Calculated properties

- hexagonal Si1 Ta2 V3 in P6₃/mmc, #194, (0001)-plane biaxial strain: +3%: DFT (PBE) mean atomic volume 15.2 A^3/atom
- rhombohedral S1 Se1 Zn2 in R3m, #160: PET-OMat-S (machine-learned potential) mean atomic volume 21.9 A^3/atom
- tetragonal Sb2 Sn1 Te4 in I-4m2, #119, -2% [001] uniaxial strain: DFT (PBEsol) mean atomic volume 32.0 A^3/atom; vs experimental value: unstrained Sb2 Sn1 Te4 (R-3m): volume = 31.94 Å³/atom (diffraction)
- tetragonal Al1 In1 N2 in P4/mmm, #123: PET-OMat-S (machine-learned potential) mean atomic volume 11.0 A^3/atom
- RuNiSi2 in P21: vdW-DF-cx mean atomic volume 12.2 A^3/atom
- rhombohedral B1 N2 Sc1 in R3, #146: PET-OMAD-S (machine-learned potential) mean atomic volume 11.6 A^3/atom
- orthorhombic As1 Ga2 Sb1 in Pmm2, #25, (001)-plane biaxial strain: +2%: DFT (PBE) mean atomic volume 27.4 A^3/atom
- trigonal Ag1 Cl6 Cs2 Sc1 in P-3m1, #164: DFT (PBE) mean atomic volume 31.3 A^3/atom
- rhombohedral Fe5 Mn2 in R-3m, #166: DFT (PBE) (remark: doubtful) mean atomic volume 10.4 A^3/atom
- tetragonal Ba1 Ca1 Cr2 O6 in P4/mmm, #123, (001)-plane biaxial strain: -1%: MACE-MPA-0 (machine-learned potential) (remark: not the ground state) mean atomic volume 11.9 A^3/atom
- tetragonal Ba2 O6 Ru1 Sn1 in P4/mmm, #123, +1% [100] uniaxial strain: PET-OMat-S (machine-learned potential) mean atomic volume 14.1 A^3/atom
- trigonal Cd4 S3 Se1 in P3m1, #156: DFT (PBE) mean atomic volume 26.9 A^3/atom
- orthorhombic B4 Mo1 Th1 in Cmmm, #65: DFT (PBEsol) mean atomic volume 11.1 A^3/atom; vs experimental value: volume = 11.35 Å³/atom (diffraction)
- orthorhombic Ba2 Bi1 O6 Ta1 in Amm2, #38: DFT (PBEsol) mean atomic volume 16.6 A^3/atom
- Na3As-type K3As in P63/mmc: DFT (PBE) mean atomic volume 38.7 A^3/atom; vs experimental value: volume = 36.99 Å³/atom (diffraction)
- SnGe3Si12 in Cm, +0.8% biaxial strain in the (100) plane: DFT (PBEsol) mean atomic volume 21.5 A^3/atom